Computed values

indium (In) (Cmcm) by PBEsol → density of electronic states g(E) within roughly 0.4 eV on either side of the Fermi level 0.468 states/eV per atom, ħω_p (directional average) 10.14 eV, orientationally averaged ρλ figure of merit 7.310 10⁻¹⁶ Ω m² [measured: In (I4/mmm): plasma energy 10.9 eV (unrestricted Drude plus two-Lorentz fit)]
ordered Ta0.8Nb0.2C (R-3m), substitutional Cl on the C site (site 2 of 3), on 1 of 20 sublattice sites by PBEsol → density of electronic states g(E) within roughly 0.4 eV on either side of the Fermi level 0.324 states/eV per atom
YRe2SiB (Cmcm) by RPBE → density of electronic states g(E) within roughly 0.4 eV on either side of the Fermi level 0.536 states/eV per atom
Al3N2P (P3m1), neutral P-on-Al antisite (next to 3 N), 24-atom cell by PBE → density of electronic states g(E) within roughly 0.4 eV on either side of the Fermi level 0.168 states/eV per atom
ordered W0.5Mo0.5C (Pmm2), neutral interstitial C, 32 atoms per supercell by PBEsol → density of electronic states g(E) within roughly 0.4 eV on either side of the Fermi level 0.198 states/eV per atom
TiW7 (Cmmm), substitutional Ta on the W site (site 1 of 4), 3.57% Ta doping by PBEsol → density of electronic states g(E) within roughly 0.4 eV on either side of the Fermi level 0.586 states/eV per atom
VNbCN (R3m), substitutional Cl on the C site, on 1 of 7 sublattice sites by r2SCAN → density of electronic states g(E) within roughly 0.4 eV on either side of the Fermi level 0.553 states/eV per atom
PbGe (P3m1), Sb substituting for Pb (site 1 of 3), 1 in 12 by optB88-vdW → density of electronic states g(E) within roughly 0.4 eV on either side of the Fermi level 0.433 states/eV per atom